| compound | symmetry | case | theory | remark | result | lab value |
|---|---|---|---|---|---|---|
| Pd2Cu13 | No. 2 | point defect Ag_Pd, substitution level 1/4 | DFT (r2SCAN) | - | unit-cell parameter a 5.706 Å; b lattice parameter 5.799 Å; c 6.285 Å; mean dopant–neighbour distance over the 12 closest atoms 2.621 Å; relative change in volume per atom 0.607 % | - |
| Ni3Au2CuSn6 | P-31m | - | DFT (r2SCAN) | - | unit-cell parameter a 7.081 Å; c 5.251 Å | - |
| Hf2CSn | No. 166 | - | DFT (r2SCAN) | - | unit-cell parameter a 3.350 Å; c 21.64 Å | - |
| Mg2Zn2Al | No. 127 | - | DFT (r2SCAN) | - | unit-cell parameter a 6.603 Å; c 4.146 Å; calculated density 3.791 g/cm^3; average nearest-neighbour interatomic distance 2.618 Å; minimum interatomic distance 2.476 Å | - |
| Ti3Sn | No. 223 | point defect In_Sn, substitution level 1/8 | DFT (r2SCAN) | - | unit-cell parameter a 5.229 Å; mean dopant–neighbour distance over the 12 closest atoms 2.935 Å; relative change in volume per atom 0.080 % | - |
| ScTaO4 | Cmmm | - | DFT (PBEsol) | - | unit-cell parameter a 6.660 Å; b lattice parameter 6.852 Å; c 3.112 Å; calculated density 6.780 g/cm^3; average nearest-neighbour interatomic distance 1.997 Å; average distance d_avg from Ta to the 6 nearest atoms 1.997 Å | - |
| Co5Pt4 | - | (110) film, t_film ≈ 11 Å, surface ∥ parent {100}_cubic | DFT (PBEsol) | - | unit-cell parameter a 3.733 Å; b lattice parameter 11.05 Å; average nearest-neighbour interatomic distance 2.456 Å; geometric thickness (center to center of the outermost atoms) 9.043 Å | - |
| 1T-titanium disulfide | - | point defect Se_Ti, substitution level 1/9 | r2SCAN+D3(BJ) | - | unit-cell parameter a 3.429 Å; c 5.701 Å; mean dopant–neighbour distance over the 6 closest atoms 2.443 Å; relative change in volume per atom 1.621 % | - |
| wurtz-stannite copper zinc silicon sulfide | - | point defect Nb_Si, substitution level 1/4 | hybrid DFT (HSE06) | - | unit-cell parameter a 7.448 Å; b lattice parameter 6.498 Å; c 6.184 Å; mean dopant–neighbour distance over the 4 closest atoms 2.339 Å; relative change in volume per atom 2.067 % | - |
| Cu2InAlTe4 | I-4 | Hg substituting for In, 1 in 5 | DFT (r2SCAN) | - | unit-cell parameter a 6.131 Å; c 12.24 Å; mean dopant–neighbour distance over the 4 closest atoms 2.817 Å; relative change in volume per atom -0.247 % | - |
| Ag5InSn | C2/c | Hg substituting for In, 1 in 4 | DFT (r2SCAN) | - | unit-cell parameter a 12.40 Å; b lattice parameter 8.009 Å; c 5.477 Å; mean dopant–neighbour distance over the 9 closest atoms 2.899 Å; relative change in volume per atom -0.006 % | - |
| NbRh | P4/mmm | Pd substituting for Rh, 12.5% Pd | DFT (r2SCAN) | - | unit-cell parameter a 2.842 Å; c 3.882 Å; mean dopant–neighbour distance over the 12 closest atoms 2.823 Å; relative change in volume per atom 0.267 % | - |
| LaSO | No. 64 | - | DFT (PBEsol) | - | unit-cell parameter a 13.15 Å; b lattice parameter 5.868 Å; c 5.863 Å; calculated density 5.491 g/cm^3; average nearest-neighbour interatomic distance 2.280 Å; average distance from S to the nearest atom 2.103 Å | a = 13.215, b = 5.943, c = 5.938 Å (diffraction, on the paper's own axes) |
| Ga2Al2B3As7 | No. 119 | - | DFT (r2SCAN) | - | unit-cell parameter a 3.707 Å; c 38.08 Å | - |
| SrGa6 | No. 123 | - | DFT (r2SCAN) | - | unit-cell parameter a 4.346 Å | - |
| NbRu3Ni2Al4 | No. 38 | - | DFT (r2SCAN) | - | unit-cell parameter a 3.078 Å; b lattice parameter 4.181 Å; c 20.66 Å; calculated density 7.763 g/cm^3; average nearest-neighbour interatomic distance 2.542 Å; minimum interatomic distance 2.497 Å | - |
| La5Ni2Sb | No. 69 | point defect Sn_Sb, substitution level 1/4 | DFT (PBEsol) | - | unit-cell parameter a 11.26 Å; b lattice parameter 11.28 Å; c 13.49 Å; mean dopant–neighbour distance over the 10 closest atoms 3.363 Å; relative change in volume per atom 0.113 % | - |
| Al7P4As3 | No. 146 | point defect Si_P (site 2 of 2), substitution level 1/12 | DFT (r2SCAN) | - | unit-cell parameter a 10.44 Å; c 9.631 Å; mean dopant–neighbour distance over the 4 closest atoms 2.422 Å; relative change in volume per atom 0.684 % | - |
| CaCuAs | No. 157 | point defect Ni_Cu, substitution level 1/9 | DFT (r2SCAN) | - | unit-cell parameter a 6.801 Å; c 4.198 Å; mean dopant–neighbour distance over the 12 closest atoms 2.941 Å; relative change in volume per atom -0.526 % | - |
| CoAu8 | No. 139 | - | DFT (r2SCAN) | not the ground state | unit-cell parameter a 8.782 Å; c 3.975 Å; calculated density 17.71 g/cm^3; average nearest-neighbour interatomic distance 2.834 Å; minimum interatomic distance 2.820 Å | - |
| WRh3Al2 | - | (101) film, about 11 Å thick ({301} on the underlying tetragonal axes) | DFT (PBEsol) | - | unit-cell parameter a 2.855 Å; b lattice parameter 10.36 Å; average nearest-neighbour interatomic distance 2.522 Å; geometric thickness (center to center of the outermost atoms) 10.09 Å | - |
| Hf3ZrCN3 | No. 221 | point defect Cl_N, substitution level 1/12 | DFT (r2SCAN) | - | unit-cell parameter a 4.608 Å; mean dopant–neighbour distance over the 6 closest atoms 2.522 Å; relative change in volume per atom 3.172 % | - |
| HgZnSe2 | No. 31 | - | DFT (PBEsol) | - | unit-cell parameter a 4.139 Å; b lattice parameter 8.344 Å; c 5.896 Å; calculated density 6.914 g/cm^3; average nearest-neighbour interatomic distance 2.492 Å; average distance d_avg from Hg to the 4 nearest atoms 2.647 Å | - |
| CuAu2Sn4 | No. 2 | - | DFT (r2SCAN) | - | unit-cell parameter a 4.211 Å; b lattice parameter 7.022 Å; c 6.708 Å; calculated density 9.818 g/cm^3; average nearest-neighbour interatomic distance 2.698 Å; average distance d_avg from Cu to the 8 nearest atoms 2.705 Å | - |
| Pt3Ag2 | No. 1 | - | DFT (r2SCAN) | - | unit-cell parameter a 4.892 Å; b lattice parameter 4.902 Å; c 7.441 Å | - |
| nickel chloride | No. 186 | point defect Al_Ni, substitution level 1/18 | r2SCAN+rVV10 | - | unit-cell parameter a 3.453 Å; c 11.46 Å; mean dopant–neighbour distance over the 6 closest atoms 2.327 Å; relative change in volume per atom 0.367 % | - |
| Y4PdAg2Ga | No. 166 | - | DFT (r2SCAN) | - | unit-cell parameter a 5.060 Å; c 24.83 Å; calculated density 6.764 g/cm^3; average nearest-neighbour interatomic distance 3.065 Å; minimum interatomic distance 3.041 Å | - |
| Y2Pt3AgGe4 | No. 115 | - | DFT (r2SCAN) | - | unit-cell parameter a 4.271 Å; c 10.26 Å | - |
| BaCuZn2 | No. 166 | - | DFT (r2SCAN) | - | unit-cell parameter a 4.297 Å; c 17.58 Å; calculated density 5.877 g/cm^3; average nearest-neighbour interatomic distance 2.718 Å; minimum interatomic distance 2.513 Å | - |
| CrPt12Sn3 | No. 123 | - | DFT (PBEsol) | - | unit-cell parameter a 3.969 Å; c 15.92 Å | - |
| Ruddlesden-Popper Ba2SnO4 | I4/mmm | Co substituting for Sn, 1 in 5 | DFT (r2SCAN) | - | unit-cell parameter a 4.131 Å; c 13.28 Å; mean dopant–neighbour distance over the 6 closest atoms 1.996 Å; relative change in volume per atom -1.605 % | - |
| zinc-blende cadmium selenide | No. 216 | point defect Te_Cd, 12.5% Te-doped | hybrid DFT (HSE06) | - | unit-cell parameter a 6.207 Å; mean dopant–neighbour distance over the 4 closest atoms 2.936 Å; relative change in volume per atom 3.022 % | - |